| crystal | symmetry | system | method | remark | result | experiment |
|---|---|---|---|---|---|---|
| ordered BiSbSe0.5Te2.5 | C2/m | substitutional tin on the bismuth site, 1-in-6 replacement | r2SCAN+rVV10 | - | substitution energy 0.33 eV | - |
| KLiNb2O6 | R3 | - | PBEsol | - | mean high-frequency relative permittivity 5.283; directionally averaged long-wavelength refractive index 2.299; ne − no -0.104 | - |
| TaMoS2Se2 | P2/m | freestanding sheet, 1-layer | r2SCAN+D3(BJ) | - | mean NN distance 2.467 angstrom; distance between the outermost atomic planes 3.214 angstrom; a-axis length 3.329 angstrom; cell length b 5.777 angstrom | - |
| BiTeO3I | P21/c | substitutional tin on the bismuth site, 1-in-4 replacement | r2SCAN+D3(BJ) | - | substitution energy 0.63 eV | - |
| Sc2ZrIr9 | P4/mmm | - | HSE06 | - | density of electronic states g(E) within roughly 0.4 eV on either side of the Fermi level 0.669 states/eV per atom | - |
| TiMnRhCo (110) surface | F-43m | 4.2 Å thick | BEEF-vdW | doubtful: it includes the strain energy of another functional's geometry | γ_surf 1.99 J m-2 | - |
| HfVO4 | Pmmm | (100) surface, 7.7 Å film | PBEsol | - | γ_surf 1.56 J m-2 | - |
| Rb2CdSbH (010) surface | P21/m | 9.4 Å thick | HSE06 | - | E_vac − E_VBM 3.16 eV | - |
| ordered In0.2Al0.8P0.8Sb0.2 | R3m | neutral antimony vacancy defect, 40 atoms per supercell | r²SCAN | - | net magnetic moment of the simulation cell (spin only) 1 Bohr magnetons; max. atomic spin moment ms 0.190 Bohr magnetons | - |
| Pd4CuIn | C2/m | substitutional zinc on the palladium site (next to 2 Cu, 3 In and 7 Pd), 1-in-24 replacement | r²SCAN | - | substitution energy -0.39 eV | - |
| Na2TlAs | P21/m | (010) surface, 9.1 Å film | PET-OMat-S (machine-learned potential) | - | γ_surf 0.32 J m-2 | - |
| EuHCl | P4/nmm | - | B3PW91 | - | calculated energy gap 2.07 eV | - |
| Y2MnAsO8 (100) surface | I-4m2 | 3.5 Å thick | optPBE-vdW | - | calculated energy gap 0.89 eV | - |
| HfCrP (001) surface | Pnma | 3.7 Å thick | r²SCAN | - | density of electronic states g(E) within roughly 0.2 eV on either side of the Fermi level 0.723 states/eV per atom; spin polarization near EF -13.84 %; max. atomic spin moment ms 1.749 Bohr magnetons | - |
| Sc4FeCo3 (100) surface | I4/mmm | 4.3 Å thick | r²SCAN | - | γ_surf 1.47 J m-2 | - |
| CrSeBr | P3m1 | freestanding sheet, 1-layer | HSEsol | - | calculated energy gap 2.46 eV | - |
| Au3Sn2Ge2 (110) surface | C2/m | 11.3 Å thick | PBEsol | - | γ_surf 0.56 J m-2 | - |
| YRhSb (110) surface | F-43m | 11.4 Å thick | r²SCAN | - | mean NN distance 2.709 angstrom; film thickness t from the outermost nuclear positions 9.201 angstrom; minimum interatomic distance 2.675 angstrom | - |
| perovskite SrIrO3 (001) surface | - | 8.3 Å thick | r²SCAN | - | work function φ 5.21 eV | SrIrO3 (orthorhombic perovskite, Pnma): work function = 5.3 eV (film, XPS secondary electron cut-off) |
| Ca3Hf2TiIr3Ga3 | Imm2 | - | r²SCAN | - | mh* (harmonic average over directions) 0.648 m₀; Voigt–Reuss–Hill shear modulus 53.93 GPa; VRH Young's modulus 142.3 GPa; mixing energy relative to CaTiIrGa and CaHfIrGa in the F-43m structure -2.280 meV atom⁻¹; Poisson's ratio νH in the Hill approximation 0.320; longitudinal sound velocity vl (polycrystalline) 4.408 km/s | - |
| Ti2FeIr | Fm-3m | - | r²SCAN | - | density of electronic states g(E) within roughly 0.2 eV on either side of the Fermi level 0.451 states/eV per atom; average Fermi velocity 3.885 10⁵ m/s; spin polarization near EF 51.79 %; max. atomic spin moment ms 1.957 Bohr magnetons | - |
| Ca2Pd6Ge3 | P-62m | (10-10) surface, 12.6 Å film | PBEsol | - | density of electronic states g(E) within roughly 0.2 eV on either side of the Fermi level 0.449 states/eV per atom | - |
| NiTi (001) surface | P21/m | 9.3 Å thick | LDA | - | work function φ 4.11 eV | - |
| Sc4Bi4Te3Se | I4mm | - | r2SCAN+SOC | doubtful: it includes the strain energy of another functional's geometry | mixing energy relative to ScBiTe and ScBiSe in the P4/nmm structure 13.10 meV atom⁻¹ | - |